Simulation summary

Calculations on monoclinic Sr₄Te₂BrCl₃ (Cm, No. 8) with WC (remark: doubtful: it includes the strain energy of another functional's geometry) yield an E_form of -2.17 eV per atom.
Calculations on orthorhombic Ta-Mo compound TaMo₅ (Cmmm, No. 65) (biaxial ε_∥ = +1%, (001) plane) with HSE06 yield a theoretical band gap E_g of 0.00 eV.
Calculations on PbGe6Si (P3m1) with PBEsol yield an electronic DOS in a window of about ±0.2 eV centered on the Fermi energy of 0.156 states/eV per atom, a Voigt–Reuss–Hill shear modulus of 31.43 GPa, a VRH Young's modulus of 80.32 GPa, a C11 of 101.3 GPa, a C12 of 39.11 GPa and a C13 of 35.97 GPa.
With WC, we obtain for ScAgZnAl (F-43m) an electronic DOS in a window of about ±0.2 eV centered on the Fermi energy of 0.308 states/eV per atom and a Fermi velocity averaged over the Fermi surface of 7.851 10⁵ m/s.
Experimentally, BeSiN2 (Pna21) has a volume of 8.36 Å³/atom (diffraction). Calculations on wurtzite-derived BeSiN₂ with PET-OMat-S (machine-learned potential) yield a cell volume per atom of 8.5 Å3/atom.
With PBEsol, we obtain for tetragonal SrCaO₂ (strontium calcium oxide) (I4₁/amd, No. 141) (under uniaxial strain of -1.5% in the [110] direction) a lowest Γ-point phonon frequency excluding acoustic modes (imaginary reported as negative) of 137.9 1/cm, an ε_∞ (isotropic average) of 3.874 and a mean long-wavelength refractive index of 1.968.
Calculations on Ta5Zn (P-62m) with OFR2 yield an electronic DOS in a window of about ±0.2 eV centered on the Fermi energy of 1.331 states/eV per atom.
With r2SCAN, we obtain for hexagonal La₂AgNiSb₂ (lanthanum silver nickel antimonide) (P6̄m2, No. 187) an E_form of -0.89 eV per atom.
Calculations on orthorhombic CaLa₂AgAl₃Ge₂ (Amm2, No. 38) with r2SCAN yield a mass density of 5.294 g/cm^3, a nearest-neighbor distance averaged over all atoms of 2.870 Å, a lattice constant a of 4.477 Å, a unit-cell parameter b of 12.38 Å, a unit-cell edge length c of 7.382 Å and an average distance from the Ag site to its 9 nearest neighbors of 2.883 Å.
With PBEsol, we obtain for rhombohedral Mn₂CuMoO₆ (manganese copper molybdenum oxide) (R3, No. 146) a cell volume per atom of 10.1 Å3/atom.
With r²SCAN+D3(BJ), we obtain for hexagonal RbCaCO₃F (P6̄m2, No. 187) an E_form of -2.65 eV per atom.
Calculations on tetragonal GaAl₂As₃ (gallium aluminum arsenide) (I4̄m2, No. 119) (biaxial ε_∥ = -2.4%, (110) plane) with LDA yield a cell volume per atom of 21.8 Å3/atom.
With Hartree-Fock, we obtain for rhombohedral MgCd₄S₂Se₃ (R3m, No. 160) a B_0 of 51 GPa.
With SCAN, we obtain for LiNbOsGe (F-43m) a cell volume per atom of 14.0 Å3/atom.
Calculations on Ba2ZnAu (P3m1) with HSE06 yield a theoretical band gap E_g of 0.00 eV.
With AM05, we obtain for rhombohedral Ti₃S₃Se₂Te (R3, No. 146) a theoretical band gap E_g of 0.00 eV.
With HSE06, we obtain for Hf3VP4 (P3m1) (on the lattice of Hf3TiP4) a theoretical band gap E_g of 0.00 eV.
With optB88-vdW, we obtain for trigonal Sn₄S₅Te₃ (P3m1, No. 156) (remark: doubtful: it includes the strain energy of another functional's geometry) an E_form of -0.32 eV per atom.
In the lab, unstrained MgSiN2 (Pna21) shows a band gap of 5.6 eV (X-ray emission and absorption). With HSE06, we obtain for orthorhombic MgSiN₂ (Pna2₁, No. 33) (under uniaxial strain of -2.4% in the [100] direction) a theoretical band gap E_g of 5.65 eV.
With SevenNet-0 (machine-learned potential), we obtain for orthorhombic BaPbSnO₄ (barium lead tin oxide) (Cmcm, No. 63) a lowest Γ-point phonon frequency excluding acoustic modes (imaginary reported as negative) of -130.8 1/cm.
Calculations on orthorhombic PtNiGeSi (Pmm2, No. 25) (pressurized to 7.5 GPa) with SOGGA yield a lowest Γ-point phonon frequency excluding acoustic modes (imaginary reported as negative) of 145.2 1/cm.
Calculations on tetragonal NbMoVCrC₂ (P4mm, No. 99) with HSE06 yield a theoretical band gap E_g of 0.00 eV.
In experiments on Pb (Fm-3m), the volume is 30.32 Å³/atom (diffraction). Calculations on Pb (Im-3m) with PBEsol yield a cell volume per atom of 29.8 Å3/atom.
With PBEsol, we obtain for cubic Ta-Ru-Ti compound TaRu₂Ti (Fm3̄m, No. 225) a C44 of 93.92 GPa, a ν_H of 0.357, a polycrystalline longitudinal sound velocity of 5.481 km s⁻¹, a polycrystalline shear wave velocity of 2.582 km s⁻¹ and a Debye temperature from elastic constants of 352.2 K.